Simulation summary

* trigonal MgAl2H8 (magnesium aluminum hydride) in P-3m1, two-dimensional (2D) nanosheet, thickness of 3 layers: HSEsol calculated band gap 5.6 eV
* trigonal Hg1 Se2 Zn1 in P3m1, (11-20) slab, 8.5 Å thick layer: DFT-HSE06 calculated band gap 2.0 eV
* HfTiSn2S8 in C2/m: DFT-PBEsol calculated band gap 0.0 eV
* hexagonal Hf1 N2 Zr1 in P-6m2: AM05 calculated band gap 0.0 eV
* rucklidgeite (PbBi2Te4) in R-3m: rev-vdW-DF2 calculated band gap 0.4 eV [experimental value: band gap = 0.23 eV (an indirect gap, at 17 K, by angle-resolved photoemission, on a single crystal)]
* ZrSn3S8 in P2/m: LAK calculated band gap 1.0 eV
* orthorhombic Na2S3 (sodium trisulfide) in Cmc21: PBE0 calculated band gap 3.0 eV
* orthorhombic Mo1 Se4 W1 in Pmmn: PBE+D3(BJ) calculated band gap 0.8 eV [experimental value: Mo0.5W0.5Se2 (monolayer, P63/mmc): optical gap = 1.65 eV (monolayer, 12 K, photoluminescence)]
* trigonal Ge1 Pb1 Si4 in P3m1, (11-20) slab, 6.1 Å thick layer: DFT-PBE calculated band gap 0.0 eV
* RuNiSi2, (110) film, about 8 Å thick, with Co for the outermost Ru: DFT (LDA) calculated band gap 0.0 eV
* Al3As2Sb in Imm2, (100) surface, 10.3 Å film: DFT-HSE06 calculated band gap 1.3 eV
* CoSe in P4/nmm, sheet, 1 layer: PBE+D3(BJ) calculated band gap 0.0 eV
* cubic aluminum nitride in F-43m, (110) slab, 7.7 Å thick layer: PBEsol+D3(BJ) calculated band gap 2.3 eV [experimental value: bulk AlN (zinc blende, F-43m): band gap = 5.34 eV (indirect)]
* CdCl2 in R-3m, sheet, 4 layers: HSE06@PBE calculated band gap 4.9 eV [experimental value: bulk CdCl2 (R-3m): band gap = 6.4 eV (single crystal, near-normal-incidence reflectance)]
* β-silicon nitride, (0001) slab, 7.3 Å thick layer: PBE0@PBE calculated band gap 4.1 eV [experimental value: bulk Si3N4 (amorphous): band gap = 5.0 eV (stoichiometric)]
* monoclinic Nb2 S3 Se4 Te1 W2 in Cm: DFT-HSE06 calculated band gap 0.0 eV
* In2Ga2SbP3 in Cmm2: WC (remark: doubtful: so small a gap may close between the k-points) calculated band gap 0.0 eV
* NaLiAl2O4 in C2/m: HSE06@PBE calculated band gap 7.4 eV
* Cu2TlSe2 in I4/mmm, (100) surface, 7.6 Å film: DFT-r2SCAN calculated band gap 0.0 eV
* orthorhombic Al1 Ga1 N1 P1 in I212121: HSE06@PBE calculated band gap 2.6 eV
* scheelite-type KO4I, (001) slab, 9.7 Å thick layer: PBE0@PBE calculated band gap 5.4 eV
* tetragonal C1 S1 Ti4 in I-4m2, (100) slab, 6.7 Å thick layer: DFT-PBEsol calculated band gap 0.0 eV
* orthorhombic Nb1 O8 Sn1 V2 in Immm: DFT-r2SCAN calculated band gap 0.0 eV
* monoclinic HfZrO4 (HZO) in P21/m, (010) slab, 7.1 Å thick layer: PBE0@PBE calculated band gap 6.1 eV